Calculated properties

PBEsol predicts that ScSn2TaO6 (Amm2) has a computed direct gap E_g,dir of 2.386 eV. As measured, unstrained HfO2 (monoclinic, P21/c) has a smallest direct gap of 5.61 eV (powder, 300 K, diffuse reflectance). HSE06@PBE gives monoclinic HfO2 (P21/c) (under biaxial strain of +1.2% in the (001) plane) a computed direct gap E_g,dir of 5.947 eV. LDA predicts that Mg6S4TeSe (P3) (-3.6% biaxial strain in the (0001) plane, other dimensions held) has a computed direct gap E_g,dir of 2.548 eV. PBE gives TiSiC2 (P3m1) a computed direct gap E_g,dir of 1.084 eV. r2SCAN predicts that Pb3ZrTi2O9 (P4mm) has a computed direct gap E_g,dir of 3.248 eV. vdW-DF-C09 predicts that ZrSi3O8 (C2/m) has a computed direct gap E_g,dir of 2.932 eV. PBEsol gives Pb2Ta2O7 (Fd-3m) (cell parameters taken from Cd2Ta2O7) a computed direct gap E_g,dir of 1.534 eV. r2SCAN gives BaSrHfZrO6 (Pmmm) (+0.5% uniaxial strain along [001]) a computed direct gap E_g,dir of 4.029 eV. HSEsol gives ZrTi2SnS8 (P2) (remark: doubtful: the step to a band edge, which was taken from another method's bands, may not hold here) a computed direct gap E_g,dir of 0.807 eV. HSE06+D3(BJ) predicts that antifluorite Li2O (+3.6% biaxial (110) strain at constant perpendicular cell length) has a computed direct gap E_g,dir of 6.488 eV. PBE predicts that Ge5Si3 (P3m1) (+0.5% axial strain in the [11-20] direction) has a computed direct gap E_g,dir of 0.259 eV. PBEsol predicts that Mg2Cd2SeTe3 (Fmm2) (under biaxial strain of +2.4% in the (001) plane) has a computed direct gap E_g,dir of 1.237 eV.